Q: What does r2SCAN give for rock-salt beryllium oxide?
A: The average volume per atom is 6.0 Å³/atom.
Measurements on BeO (P63mc) find a volume of 6.90 Å³/atom (diffraction).